Calculated properties

Formula; Symmetry; Functional; Result; measured
rubidium pentafluoroantimonate(III); Cmcm; DFT-PBE; cell volume per atom 20.9 Å3/atom; -
TlCuPt2O4; C2/m; r2SCAN+rVV10; E_form -0.72 eV/atom; -
Hf3Ta2Ir3; P6_3/mcm; DFT-PBEsol; "K0 215 GPa; shear modulus of elasticity 78 GPa; Young's modulus E 208 GPa"; -
KCuHfSe3; Cmcm; DFT-HSE06; calculated band gap Eg 1.12 eV; KCuHfSe3 (P21/m): band gap 1.3 eV (powder, diffuse reflectance)
Y5RhSi4; P2_1/m; DFT-r2SCAN; cell volume per atom 21.8 Å3/atom; -
CsAsS2; P2_1/c; DFT-HSE06; calculated band gap Eg 3.28 eV; -
calcium gallium sulfide; I-4; vdW-DF3-opt2; crystallographic density Dx 3.26 g/cm3; -
NiCr2O4; I41/amd; PBE+U; crystallographic density Dx 5.04 g/cm3; NiCr2O4 (spinel, Fd-3m): density 5.27 g/cm³
KPt2AlO6; P-31m; r2SCAN+rVV10; incompressibility 68 GPa; -
BaCaSb; Pnma; r2SCAN+rVV10; "crystallographic density Dx 4.53 g/cm3; E_compound − E_competing phases 77 meV atom⁻¹; cohesion energy 3.49 eV/atom; D(EF) 0.50 per eV per atom"; -
Cs2Zn3S4; Ibam; DFT-HSE06; calculated band gap Eg 3.90 eV; -
LuHf2TaO8; P1; G0W0 from r2SCAN; "minimum direct gap from r²SCAN-based G₀W₀ 6.37 eV; G₀W₀/r²SCAN gap difference Eg(direct) − Eg(fundamental) 0.16 eV"; -